formula & space group & case & method & remark & result & experiment \\
\hline
ordered Mg0.125Cd0.125Zn0.75O & Cm & - & PBE+D3 & doubtful: it includes the strain energy of another functional's geometry & heat of formation -1.55 eV/atom & - \\
GeSi4C & Imm2 & neutral Si on the Ge site, 30-atom cell, chemical potentials of the pure elements & PET-MAD-S 1.6 (machine-learned potential) & - & energy of formation -0.40 eV & - \\
Nb2Se3 & P2_1/m & - & PET-OMat-S (machine-learned potential) & - & volume per atom 20.9 Å³ per atom & volume = 20.02 Å³/atom (diffraction) \\
FeO & P42/mmc & - & GGA-PBEsol & not the ground state & calculated band-gap energy 0.00 eV & - \\
GaAlS3(010) slab & C2/m & thickness t = 5.4 Å & PW91 & doubtful: the cells may differ in a second way, such as a distortion that only some of them made, so their differences needn't come from the stated change & ionization potential (IP) 5.86 eV & - \\
InBP2(11-20) slab & R3m & thickness t = 7.3 Å & GGA-PBEsol & - & calculated band-gap energy 0.54 eV & - \\
yttrium(III) oxide (Y2O3) & R-3c & (0001) face, thickness t = 5.1 Å & HSE06@PBE & - & ionization potential (IP) 4.56 eV & - \\
ilmenite-type magnesium metastannate(0001) slab & - & thickness t = 14.1 Å & SevenNet-l3i5 (machine-learned potential) & - & surface energy σ 0.84 J/m² & - \\
TiCoNiSi6 & P3m1 & Ge replacing Si (next to 3 Co, 6 Si and 1 Ti), on 1 of 24 sublattice sites & GGA-PBE & - & density of states within about 0.4 eV of the Fermi energy 0.302 states/eV per atom & - \\
Al2CS & R-3m & neutral S-site vacancy, 28-atom cell, chemical potentials of the pure elements & GGA-PBE & doubtful: it includes the strain energy of another functional's geometry & energy of formation 2.09 eV & - \\
ordered W0.5Mo0.5Te2 & Cm & nanosheet, 2-layer-thick film & PBE+D3(BJ) & doubtful & electron affinity 3.74 eV & - \\
ordered Sc0.5Ga0.5N & R-3m & C replacing N, on 1 of 14 sublattice sites & GGA-PBE & - & cell parameter a 3.159 Å; length of lattice vector c 14.92 Å; doped-site bond distance d_avg, averaged over the 6 nearest neighbours 2.209 Å; relative change in volume per atom 0.906 % & - \\
InAlO3 & R3m & - & GGA-PBEsol & - & elastic modulus C33 324.1 GPa; elastic modulus C44 105.3 GPa; ν_VRH 0.304; longitudinal sound speed in the polycrystalline material 7.389 km s⁻¹; S-wave velocity of the polycrystalline material 3.919 km s⁻¹; Debye temperature from elastic constants 587.6 K & - \\
ordered Sc0.5In0.25Ga0.25N & Pmm2 & - & MACE-MPA-0 (machine-learned potential) & - & volume per atom 11.4 Å³ per atom & - \\
Ga6AsP3Sb2 & P1 & - & GGA-PBE & doubtful: it includes the strain energy of another functional's geometry & heat of formation -0.27 eV/atom & - \\
Pt2CuAl6 & P-3m1 & - & PET-MAD-S 1.6 (machine-learned potential) & - & heat of formation -0.70 eV/atom & - \\
ScInAl2O6 & R3 & - & HSE06+D3(BJ) & - & calculated largest gap near EF 5.053 eV; calculated E_LUMO − E_HOMO 5.053 eV & - \\
Ga4P3N & P-43m & neutral Ga on the P site, 32-site supercell & GGA-PBE & - & mean outward displacement of first-shell atoms from the defect site 0.068 Å; maximum change in position of a host atom 0.213 Å & - \\
ordered Cd0.5Zn0.5Se & P-4m2 & - & GGA-PBE & - & volume per atom 26.6 Å³ per atom & - \\
fluorite-type cobalt disilicide & Fm-3m & neutral Si-site vacancy, supercell of 24 atoms, under cobalt-rich conditions & MACE-MPA-0 (machine-learned potential) & - & energy of formation 1.50 eV & - \\
ordered In0.25Al0.125Ga0.625 & Fmmm & - & PBE+D3 & - & density of states within about 0.4 eV of the Fermi energy 0.418 states/eV per atom & - \\
ordered Hf0.25Ti0.5Zr0.25S2 & P2/m & neutral Hf on the Ti site (site 1 of 2), 24-atom cell, chemical potentials of the pure elements & GGA-PBE & doubtful: it includes the strain energy of another functional's geometry & energy of formation -0.68 eV & - \\
zirconium monosulfide (ZrS) & P4/nmm & (110) face, thickness t = 10.2 Å & GGA-PBE & - & density of states within about 0.2 eV of the Fermi energy 0.610 states/eV per atom & - \\
ZrVWC2 & R3m & - & SevenNet-l3i5 (machine-learned potential) & without LO-TO splitting & highest-frequency Γ mode without LO–TO splitting 516 1/cm & - \\